{"compound": "Ge5Si3", "space_group": "P3m1", "method": "MACE-MPA-0 (machine-learned potential)", "volume per atom [Å³/atom]": 22.2}
{"compound": "Fe5Mn3", "space_group": "Cmm2", "system": "at 6 GPa", "method": "PET-OMat-S (machine-learned potential)", "volume per atom [Å³/atom]": 10.9}
{"compound": "tetragonal thallium indium ditelluride", "method": "LDA", "volume per atom [Å³/atom]": 30.3, "experiment": "volume = 32.28 Å³/atom (diffraction)"}
{"compound": "MgZnO2", "space_group": "I-42d", "system": "-1% biaxial strain in the (100) plane", "method": "PBEsol", "volume per atom [Å³/atom]": 11.8}
{"compound": "Al4GaAs4Sb", "space_group": "R3m", "method": "PBE", "volume per atom [Å³/atom]": 24.9}
{"compound": "Hf3Ge2SiN8", "space_group": "Pm", "method": "r2SCAN", "volume per atom [Å³/atom]": 14.1}
{"compound": "Sn2CsCl5", "space_group": "I4/mcm", "system": "+1% isotropic strain within the (001) plane", "method": "PET-OMat-S (machine-learned potential)", "volume per atom [Å³/atom]": 33.5, "experiment": "unstrained Sn2CsCl5 (I4/mcm): volume = 30.91 Å³/atom (diffraction)"}
{"compound": "Ruddlesden–Popper Ti2Sr3O7", "space_group": "I4/mmm", "method": "PBEsol", "volume per atom [Å³/atom]": 12.8, "experiment": "volume = 12.92 Å³/atom (diffraction)"}
{"compound": "NiCoRu2", "space_group": "P3m1", "method": "MACE-MPA-0 (machine-learned potential)", "volume per atom [Å³/atom]": 12.6}
{"compound": "PdBeF6", "space_group": "R-3", "system": "-3.6% isotropic strain within the (0001) plane", "method": "PBE", "volume per atom [Å³/atom]": 10.1}
{"compound": "Al2In3As5", "space_group": "R3m", "method": "PBEsol", "volume per atom [Å³/atom]": 26.0}
{"compound": "α-beryllium iodide", "space_group": "Ibam", "system": "-0.8% [001] uniaxial strain", "method": "PBE+D3(BJ)", "volume per atom [Å³/atom]": 33.2, "experiment": "unstrained BeI2 (Ibam): volume = 34.29 Å³/atom (diffraction)"}